Simulation summary

Within HSE06, SeBr2 (Pnn2) is found to have a computed E$_{gap}$ of 2.1 eV. Within GW (G0W0@r2SCAN), MgBe(SO4)2 (P-4) is found to have a computed E$_{gap}$ of 10.0 eV. Within HSE06, Er$_{4}$Sr$_{3}$O$_{9}$ (R3, No. 146) (remark: 4f levels left out) is found to have a computed E$_{gap}$ of 5.2 eV. Within HSE06, hexagonal GST-124 (R$\bar{3}$m, No. 166) is found to have a computed E$_{gap}$ of 0.4 eV. Ti$_{3}$PbO$_{7}$ (P2$_{1}$/m, No. 11) was studied in DD-r2SCANH with spin-orbit coupling, where its computed E$_{gap}$ equals 3.7 eV. Within r2SCAN+rVV10, MnCs$_{2}$I$_{4}$ (I$\bar{4}$2m, No. 121) is found to have a computed E$_{gap}$ of 3.1 eV. Experiment gives YbO (Fm-3m) a band gap of 0.25 eV (film, optical absorption). NaCl-type ytterbium(II) oxide was studied in HSE06, where its computed E$_{gap}$ equals 0.9 eV. Within r2SCAN, Ag$_{5}$Pd$_{2}$La$_{12}$ (Immm, No. 71) (treated as non-magnetic) is found to have a computed E$_{gap}$ of 0.0 eV.